Simulation summary

KMgBe3F9 (P-6) by DFT-HSE06 => calculated least direct gap 9.24 eV
ZnTiN₂ (zinc titanium nitride) (P3m1) by HSE06, on the structure from r2SCAN => electronic permittivity in HSE06 8.96
BaGe₂Ni₂ (I4/mmm) by DFT-r2SCAN => magnetic moment 0.00 μB/atom
NaSbO2 (C2/c) by DFT-r2SCAN => magnetic moment 0.00 μB/atom
CrLiS₂ (I4₁/amd) by DFT-PBE => volume 15.8 Å³/atom [observed: CrLiS2 (P-3m1): volume = 15.57 Å³/atom (diffraction)]
BeCsSe₃Y (Cmcm) by DFT-HSE06 => magnetic moment 0.00 μB/atom
As₃K₂SbTe₂ (P1) by DFT-HSE06 => calculated band gap 1.45 eV
BiCu₂O₄ (I4₁/a) by DFT-r2SCAN => magnetic moment 0.00 μB/atom
KScV3O5 (R3m) by r2SCAN+U => volume 11.4 Å³/atom
Co₄Fe₃Ga (P4/mmm) by DFT-r2SCAN => largest atomic moment 3.07 μB, magnetisation 1.90 T, size of the spin polarisation at Fermi level 80 %, lead of parallel spins over the best other order 241 meV per magnetic atom
NaOH (caustic soda) (P4/nmm) by r2SCAN+rVV10 => density 2.19 g/cm³, energy above competing phases 31 meV/atom, cohesive energy 3.55 eV/atom [observed: NaOH (Cmcm): density = 2.03 g/cm³, cohesive energy = 999.75 kJ/mol, or 3.4539 eV per atom (enthalpy of atomisation at 298 K)]
C₃O₃N₃Cl₃ (TCCA) (C2/c) by HSE06+D3 => calculated band gap 5.03 eV
Cu₂Mg₂PSb (Pmc2₁) by DFT-HSE06 => calculated band gap 0.00 eV
Fe₂MgP₂ (Pbcm) by DFT-PBEsol => formation energy -0.52 eV/atom
Cl₆Na₂Tc (R3̄) by r2SCAN+rVV10 => density 2.76 g/cm³, cohesive energy 3.43 eV/atom
As₄Fe₄Na (P4mm) by DFT-r2SCAN => density 4.71 g/cm³, energy above competing phases 109 meV/atom, cohesive energy 3.57 eV/atom, states at Fermi level 0.35 per eV per atom